Calculated properties

[HSE06+D3] ordered W0.5Mo0.5Te2 in P-6m2: computed Eg (direct) = 1.33 eV, computed band gap with SOC = 0.72 eV, density ρ = 9.52 g/cm³, decomposition energy ΔEd (compound minus competing phases) = 2 meV/atom
[HSE06+D3] titanium dichloride in P31m, spin-restricted: computed Eg (direct) = 1.70 eV, density ρ = 3.40 g/cm³ [measured: TiCl2 (C6, P-3m1): density = 3.13 g/cm³]
[HSE06] LaBiO2Se in Cmcm: computed Eg (direct) = 2.85 eV, computed band gap with SOC = 2.48 eV, density ρ = 7.89 g/cm³, decomposition energy ΔEd (compound minus competing phases) = 1 meV/atom
[HSE06] gallium(II) selenide in Fd-3m: computed Eg (direct) = 3.31 eV, density ρ = 2.46 g/cm³ [measured: GaSe (hexagonal, P63/mmc): density = 5.03 g/cm³; GaSe (phase not stated): smallest direct gap = 2.11 eV (77 K, at zone centre, electroreflectance)]
[HSE06] BaCdTe2 in Pnma: computed Eg (direct) = 1.96 eV
[HSE06] H2Xe in I4/mmm: computed Eg (direct) = 8.47 eV, computed band gap with SOC = 7.97 eV
[r²SCAN] Sr2CaHf2Ta2O12 in P1: computed Eg (direct) = 3.91 eV
[HSE06] Ga4Si2As2TeSe3 in P3m1: computed Eg (direct) = 1.45 eV
[HSE06] HgTe6 in C2/c: computed Eg (direct) = 0.65 eV
[HSE06] Cs2MgGeTe4 in I-42m: computed Eg (direct) = 1.94 eV, computed band gap with SOC = 1.34 eV
[r²SCAN] BaSrSn in F-43m: computed Eg (direct) = 0.52 eV
[HSE06] ScSbO3 in R-3: computed Eg (direct) = 4.86 eV
[HSE06] Ag2HgSiTe4 in Pc: computed Eg (direct) = 1.15 eV
[HSE06] Gd2CoIrB4 in P21/m: computed Eg (direct) = 0.85 eV
[HSE06] InPF6 in Pa-3: computed Eg (direct) = 6.05 eV, computed band gap with SOC = 6.02 eV
[HSE06] Cs3KSnO4 in P-1: computed Eg (direct) = 3.75 eV, computed band gap with SOC = 3.74 eV
[HSE06] sodium hafnate in C2/m: computed Eg (direct) = 6.38 eV
[r²SCAN] RbNbO3 in R3m: computed Eg (direct) = 3.87 eV
[r²SCAN+U] V2O5 in P212121: computed Eg (direct) = 2.19 eV [measured: V2O5 (Pmmn): smallest direct gap = 2.3 eV (powder, diffuse reflectance)]
[HSE06] Mg4Ag3AuSb4 in I-4c2: computed Eg (direct) = 0.31 eV
[HSE06] hafnium oxysulfide in P213: computed Eg (direct) = 4.78 eV, density ρ = 8.22 g/cm³, decomposition energy ΔEd (compound minus competing phases) = 2 meV/atom
[HSE06] ordered Na0.5Li0.5VMoO6 in P-1: computed Eg (direct) = 4.34 eV
[HSE06] BaPdSc4O4(OH)8 in P-1: computed Eg (direct) = 3.77 eV, computed band gap with SOC = 3.45 eV
[r²SCAN+rVV10] lithium phosphide in Pm-3n: computed Eg (direct) = 1.51 eV